CGe2Mn2Zr2 (I4/mmm, No. 139) / r²SCAN / incompressibility 117 GPa
Rb3BS3 (P21/c) / r²SCAN+rVV10 / incompressibility 18 GPa
BaCoNa2O8V2 (P-3, No. 147) / r²SCAN+U / incompressibility 79 GPa
digallium pentatelluride (Ga2Te5) (Cc, No. 9) / r²SCAN+rVV10 / incompressibility 20 GPa
BCo4Tm (P6/mmm, No. 191) / r²SCAN / incompressibility 174 GPa
lithium peroxide (Li2O2) (Pnma, No. 62) / r²SCAN / incompressibility 82 GPa; vs measured: Li2O2 (P63/mmc): bulk modulus 94.77 GPa (powder, synchrotron XRD in a diamond anvil cell to 57 GPa)
Ag2HgSSe3Si (Cm, No. 8) / r²SCAN+rVV10 / incompressibility 46 GPa
ordered KBr0.2Cl0.8 (C2/m, No. 12) / r²SCAN+rVV10 / incompressibility 20 GPa
Ge2NiRhY (P4/nmm, No. 129) / r²SCAN / incompressibility 145 GPa
FeAlCrO4 (C2/c) / r²SCAN+U / incompressibility 198 GPa
MoNiPt6 (P4/mmm, No. 123) / r²SCAN / incompressibility 257 GPa
CoIn2Ti6 (P-62m, No. 189) / r²SCAN / incompressibility 110 GPa
Mn3Fe2Si3 (P63/mcm) / r²SCAN / incompressibility 161 GPa
Hf2Co3Ni (R-3m) / r²SCAN / incompressibility 177 GPa
Pd3Pt2Sr (P6/mmm, No. 191) / r²SCAN / incompressibility 138 GPa
O8Pd3Sr2 (R-3m, No. 166) / r²SCAN / incompressibility 120 GPa
ScMn3Rh3P4 (P-6m2) / r²SCAN / incompressibility 140 GPa
ordered CrSn0.5Ge0.5O4 (C2/m, No. 12) / r²SCAN+U / incompressibility 221 GPa
Zn2NiSeO6 (C2/c) / r²SCAN+U / incompressibility 165 GPa
Ca3SbTe (Cmce, No. 64) / r²SCAN+rVV10 / incompressibility 38 GPa
La2N (R-3m) / r²SCAN+rVV10 / incompressibility 48 GPa
AgLaO (P4/nmm, No. 129) / r²SCAN / incompressibility 63 GPa
CaGa8Mn4 (I4/mmm, No. 139) / r²SCAN / incompressibility 69 GPa
Co6FeMn5 (Cmmm, No. 65) / r²SCAN / incompressibility 208 GPa